Calculated properties

According to r²SCAN, gamma-Si3N4 [Fd-3m] (at 300 K) has a frequency below which heat is carried (50%) of 178 cm-1 and a frequency below which heat is carried (90%) of 414 cm-1. At the r²SCAN level, scheelite-type calcium selenate (at 600 K) shows a frequency below which heat is carried in 100 nm grains (50%) of 93 cm-1 and a frequency below which heat is carried in 100 nm grains (90%) of 235 cm-1. At the r2SCAN and r2SCAN+rVV10 level, ZnIn₂Te₂S₂ [No. 1] (remark: signs depend on the cell's orientation) shows an electrons' part of the Pockels coefficient (r63) of -3.87 pm/V, an electrons' part of the Pockels coefficient (r52) of -3.79 pm/V, an electrons' part of the Pockels coefficient (r41) of -3.50 pm/V, an electrons' part of the Pockels coefficient (r43) of 1.04 pm/V, an electrons' part of the Pockels coefficient (r32) of 1.03 pm/V and an electrons' part of the Pockels coefficient (r33) of 0.93 pm/V. At the r2SCAN+rVV10 level, lithium guanidinate (CH₄LiN₃) [No. 14] shows an isochoric specific heat at 298 K of 1.41 J/(g K). According to r²SCAN, KNa₂BO₃ [No. 59] has an electronic permittivity of 2.39, an ionic permittivity of 3.96, a refractive index of 1.55, a birefringence of 0.067, a reflectance below the gap of 0.046 and an electronic polarisability of 7.01 Å³ per formula unit. At the PBEsol + SOC level, CrB-type ThCo shows a resistivity at 300 K of 18.0 μΩ cm. According to r2SCAN+U, K2BaMnV2O8 [P-3m1] (remark: has imaginary modes; without LO-TO splitting) has a top optical phonon of 913 cm⁻¹. According to r²SCAN, La₆Al₂GeS₁₄ [No. 143] has an elastic constant (C11) of 111 GPa, an elastic constant (C12) of 39.5 GPa, an elastic constant (C13) of 44.6 GPa, an elastic constant (C33) of 78.3 GPa, an elastic constant (C44) of 33.7 GPa and an elastic constant (C14) of 2.1 GPa. At the HSE06 + SOC level, CuGaSnSe₄ [No. 82] shows a undoped conductivity over relaxation time (a, 900 K) of 0.0017 ×10¹⁸ per Ω m s and a undoped conductivity over relaxation time (c, 900 K) of 0.0012 ×10¹⁸ per Ω m s. According to HSE06 + SOC, LaOSe [No. 64] has a undoped Seebeck coefficient (900 K) of -127 μV/K. At the r2SCAN and r2SCAN+rVV10 level, ScSbSe3 [P21/m] shows a static permittivity of 19.1. At the r²SCAN level, lithium nitride hydride (Li₄NH) [No. 88] shows a mean longitudinal polar phonon of 80 meV. According to HSE, BaLaMgTaO6 [F-43m] has an electronic permittivity of 4.24, a refractive index of 2.06, a birefringence of 0.000, a reflectance below the gap of 0.120 and an electronic polarisability of 16.2 Å³ per formula unit. According to r²SCAN, AgZn₂AlO₄ [No. 121] has a powder d of 18.3 pm/V, a largest d with pump and harmonic polarised alike of 25.0 pm/V and a Miller ratio of 0.576 pm/V. According to r2SCAN + SOC, GaAlP2 [I-42d] has a undoped Seebeck coefficient (a, 900 K) of -167 μV/K and a undoped Seebeck coefficient (c, 900 K) of -131 μV/K. According to r2SCAN and r2SCAN+rVV10, TlGeI₃ [No. 62] has a highest polar longitudinal frequency of 171 cm-1. At the r²SCAN level, K₃PtH₅ [No. 127] shows a static permittivity of 8.2. At the HSE06 + SOC level, conduction electrons in SrCaSn₂Te₄ [No. 10] shows a Seebeck coefficient at 900 K (doping 1e+18 per cm³) of -578 μV/K, a Seebeck coefficient at 900 K (doping 1e+19 per cm³) of -385 μV/K, a Seebeck coefficient at 900 K (doping 1e+20 per cm³) of -221 μV/K and a Seebeck coefficient at 900 K (doping 1e+21 per cm³) of -109 μV/K. According to r2SCAN + SOC, conduction electrons in Ru₄Al₃B₂ [No. 123] (remark: The undoped crystal's own electrons and holes change the coefficient by 10 μV/K or more up to 10²¹ per cm³ at 300 K, up to 10²¹ at 600 K and up to 10²¹ at 900 K, and the second set's often at heavier doping and lower temperature too. Those values, of which some even have their sign reversed, hang on the overlap, and on giving electrons and holes the same relaxation time. r2SCAN can close a real gap. HSE06 gives these bands no gap) has a Seebeck coefficient at 600 K (doping 1e+18 per cm³) of 3 μV/K, a Seebeck coefficient at 600 K (doping 1e+19 per cm³) of 3 μV/K, a Seebeck coefficient at 600 K (doping 1e+20 per cm³) of 4 μV/K and a Seebeck coefficient at 600 K (doping 1e+21 per cm³) of 5 μV/K. At the r²SCAN level, defect chalcopyrite mercury thiogallate shows a volume of 22.9 Å³ per atom. As measured, it has a volume of 22.21 Å³/atom (diffraction). According to r²SCAN, Nb₂Te₃O₁₁ [No. 18] has an energy above hull of 0.0 meV/atom, a cohesive energy of 5.05 eV/atom, a density of 4.99 g/cm³ and a formation energy with spin-orbit coupling of -1.857 eV/atom. According to r²SCAN, scandium arsenate (ScAsO₄) [No. 63] (at 600 K) has a cubic forces at classical thermal displacements percent of harmonic of 21, a four phonon percent of heat carrying phonons scattering of 9 and a tunnelling percent of conductivity of 12. According to HSE06 + SOC, BaYAuTeSe2 [Cmcm] has a undoped Seebeck coefficient (a, 900 K) of 64 μV/K, a undoped Seebeck coefficient (b, 900 K) of -821 μV/K and a undoped Seebeck coefficient (c, 900 K) of 461 μV/K. At the r²SCAN level, H-type lanthanum disilicate [No. 2] (remark: without LO-TO splitting) shows a top optical phonon of 1031 cm⁻¹.